DFT results

Task: estimate the r2SCAN result for tetragonal CrRh4 (I4/m) (uniaxial [100] strain of +1%) (remark: without LO-TO splitting).
Answer: ω_max(Γ) 218 1/cm

Task: estimate the GFN1-xTB (tight binding) result for cubic CdPd7 (Fm-3m) (uniaxial [110] strain of +2.4%).
Answer: atomic volume 16.0 Å^3/atom

Q: What does BEEF-vdW give for monoclinic Fe2I6Sn (C2/m) (remark: doubtful: it includes the strain energy of another functional's geometry)?
A: The E_f is -0.42 eV per atom.

Q: What does r2SCAN give for hexagonal AuC2SbTi4 (P-6m2)?
A: The phonon-induced electrical resistivity parallel to the basal plane at 300 K is 31.39 micro-ohm cm, the e-ph resistivity at 300 K (I ∥ c) is 45.40 micro-ohm cm, the e-ph coupling constant is 0.371 and the electronic mean free path at T = 300 K is 5.194 nm.

Q: What does PET-OMAD-S+D3(BJ) (machine-learned potential) give for rhombohedral GaN4ScY2 (R3m)?
A: The C44 is 89.43 GPa, the Voigt-Reuss-Hill Poisson ratio ν_VRH is 0.296, the longitudinal sound velocity vl (polycrystalline) is 7.114 km s⁻¹, the polycrystalline transverse sound velocity is 3.830 km s⁻¹ and the elastic Debye temperature θD is 556.9 K.

Q: What does OFR2 give for trigonal AlNi (P3m1)?
A: The atomic volume is 12.4 Å^3/atom.
As measured, AlNi (Pm-3m) has a volume of 11.96 Å³/atom (diffraction).

Q: What does MACE-MPA-0 (machine-learned potential) give for Cd7Sn (Fm-3m)?
A: The lowest ω_opt(Γ) (< 0 if imaginary) is 27.73 1/cm.

Q: What does WC give for trigonal Br6LiRbTe (P312)?
A: The E_f is -1.10 eV per atom.

Task: estimate the PBEsol result for tetragonal CdGeRu3Si (I4/mmm).
Answer: ρ 10.23 g/cm³, mean nearest-neighbour (NN) spacing 2.547 Å, lattice parameter a 4.194 Å, unit-cell edge length c 19.05 Å and mean distance between the cadmium site and the 14 closest atoms 2.937 Å

Q: What does WC give for tetragonal Ga2S2Te (I4_1md) (uniaxial [100] strain of -3%)?
A: The theoretical Eg is 1.78 eV.

Q: What does PET-MAD-S 1.6+D3(BJ) (machine-learned potential) give for tetragonal Ba2FHI2 (P-4m2)?
A: The atomic volume is 28.4 Å^3/atom.

Q: What does HSE06 give for rhombohedral Al2NP (R3m)?
A: The elastic Debye temperature θD is 657.7 K.